| Compound | Space group | System | Functional | Remark | Result | observed |
|---|---|---|---|---|---|---|
| FeCo6 | No. 166 | - | PBEsol | - | density of states within about 0.2 eV of the Fermi level 1.118 states/eV per atom; spin polarisation near the Fermi level -60.32 %; largest spin moment on one atom 2.253 μB | - |
| Cu3Ni3In2Sb2 | No. 25 | under biaxial strain of -3.6% in the (001) plane | PBEsol | doubtful: the k-mesh, or the interpolation on it, may be too coarse | density of states within about 0.2 eV of the Fermi level 0.347 states/eV per atom | - |
| β′-ZnAg | Pm-3m | - | r2SCAN | - | density of states within about 0.2 eV of the Fermi level 0.233 states/eV per atom; mean Fermi velocity 14.70 10⁵ m/s; shear modulus (Hill average) 28.29 GPa; Young's modulus (Hill average) 78.10 GPa; elastic constant C11 118.3 GPa; elastic constant C12 104.0 GPa | C11 101.9 GPa (ultrasonic pulse-echo data of Matsuo 1980) |
| NbP | No. 187 | - | PBE | - | density of states within about 0.2 eV of the Fermi level 0.269 states/eV per atom | - |
| TiWO5 | No. 38 | under biaxial strain of +1.2% in the (010) plane | r2SCAN | - | density of states within about 0.2 eV of the Fermi level 0.054 states/eV per atom; energy relative to the unstrained cell 5.549 meV/atom; mean in-plane stress, positive in tension 5.578 GPa | - |
| HfWN | No. 8 | - | LDA | - | density of states within about 0.2 eV of the Fermi level 0.311 states/eV per atom | - |
| GaAlB2As4 | No. 25 | - | r2SCAN | - | density of states within about 0.2 eV of the Fermi level 0.285 states/eV per atom | - |
| lithium niobate-type TiFeO3 | - | +2.25% biaxial (0001) strain at constant perpendicular cell length | LDA | doubtful | density of states within about 0.2 eV of the Fermi level 0.456 states/eV per atom; spin polarisation near the Fermi level -100 % | - |
| Nb4AsP3 | C2 | +1.5% biaxial strain in the (010) plane | PBEsol | doubtful | density of states within about 0.2 eV of the Fermi level 0.123 states/eV per atom | - |
| CoNi2Si6 | No. 139 | under biaxial strain of +1% in the (110) plane | r2SCAN | - | density of states within about 0.2 eV of the Fermi level 0.142 states/eV per atom | - |
| ZnSnNAs | No. 160 | - | PBEsol | - | density of states within about 0.2 eV of the Fermi level 0.334 states/eV per atom; mean Fermi velocity 4.315 10⁵ m/s | - |
| Ag2InSbO5 | P4mm | - | PBE | - | density of states within about 0.2 eV of the Fermi level 0.536 states/eV per atom | - |
| ordered In0.875Ga0.125 | No. 65 | - | PBE | - | density of states within about 0.2 eV of the Fermi level 0.457 states/eV per atom | - |
| As3Se2S | No. 164 | at p = 15 GPa | r2SCAN | - | density of states within about 0.2 eV of the Fermi level 0.422 states/eV per atom | - |
| Au3Cd2 | C2/m | -0.5% uniaxial strain along [010] | PBE | - | density of states within about 0.2 eV of the Fermi level 0.259 states/eV per atom | - |
| HfZrNbN3 | No. 107 | under biaxial strain of +2% in the (110) plane | r2SCAN | doubtful: the average over energy may be far from the value at the Fermi level itself, and can even change the other way | density of states within about 0.2 eV of the Fermi level 0.324 states/eV per atom | - |
| Mn2CoNi | No. 123 | - | LDA | - | density of states within about 0.2 eV of the Fermi level 0.999 states/eV per atom; mean Fermi velocity 2.437 10⁵ m/s; spin polarisation near the Fermi level 34.07 %; largest spin moment on one atom 3.138 μB | - |
| CoCu2Al2 | No. 160 | - | PBE | - | density of states within about 0.2 eV of the Fermi level 0.660 states/eV per atom; spin polarisation near the Fermi level -38.30 %; largest spin moment on one atom 1.019 μB | - |
| NbZn2 | No. 227 | - | PBE | doubtful | density of states within about 0.2 eV of the Fermi level 0.387 states/eV per atom | - |
| Fe2CoPt3Ni2 | No. 25 | +4.5% shear, axes [001] and [010] | PBE | - | density of states within about 0.2 eV of the Fermi level 0.670 states/eV per atom; spin polarisation near the Fermi level -49.57 %; largest spin moment on one atom 3.058 μB; energy relative to the unstrained cell 9.441 meV/atom; shear stress 5.129 GPa | - |
| MnP-type NiSi | - | under biaxial strain of -1% in the (001) plane | PBEsol | - | density of states within about 0.2 eV of the Fermi level 0.298 states/eV per atom | - |
| Cu2AsBr | No. 156 | - | PBEsol | - | density of states within about 0.2 eV of the Fermi level 0.327 states/eV per atom; mean Fermi velocity 5.359 10⁵ m/s | - |
| HfTaVC2 | No. 160 | - | SCAN | - | density of states within about 0.2 eV of the Fermi level 0.367 states/eV per atom | - |
| CsCl-type CuZr | - | +2% biaxial (111) strain at constant perpendicular cell length | PBEsol | - | density of states within about 0.2 eV of the Fermi level 1.402 states/eV per atom; mean Fermi velocity 2.916 10⁵ m/s; energy relative to the unstrained cell 11.23 meV/atom; mean in-plane stress, positive in tension 5.294 GPa | - |
| TaPbSe2 | P-6m2 | +6.75% shear strain between [0001] and [1-100] | PBEsol | - | density of states within about 0.2 eV of the Fermi level 0.449 states/eV per atom; mean Fermi velocity 4.830 10⁵ m/s | - |
| orthorhombic Ni3Sb | - | - | PBEsol | - | density of states within about 0.2 eV of the Fermi level 0.717 states/eV per atom | - |
| SiIn | No. 119 | - | PBEsol | - | density of states within about 0.2 eV of the Fermi level 0.467 states/eV per atom; mean Fermi velocity 10.51 10⁵ m/s | - |
| Ti2VSe3Te3 | No. 156 | cell parameters taken from Hf2VSe3Te3 | PBE | - | density of states within about 0.2 eV of the Fermi level 0.505 states/eV per atom; spin polarisation near the Fermi level 42.61 %; largest spin moment on one atom 1.779 μB | - |
| collapsed tetragonal CaFe2As2 | - | -2.4% biaxial (110) strain at constant perpendicular cell length | TPSS | - | density of states within about 0.2 eV of the Fermi level 0.500 states/eV per atom; energy relative to the unstrained cell 14.31 meV/atom; mean in-plane stress, positive in tension -6.232 GPa | - |
| MoSi3C4 | No. 156 | +1.5% shear, axes [11-20] and [1-100] | LDA | - | density of states within about 0.2 eV of the Fermi level 0.257 states/eV per atom | - |
| RuSi2 | No. 225 | cell parameters taken from NiSi2 | PBE | - | density of states within about 0.2 eV of the Fermi level 0.636 states/eV per atom; mean Fermi velocity 6.351 10⁵ m/s | - |
| TiNbRuAl | No. 216 | at p = 7.5 GPa | PBEsol | - | density of states within about 0.2 eV of the Fermi level 1.193 states/eV per atom; mean Fermi velocity 2.631 10⁵ m/s | - |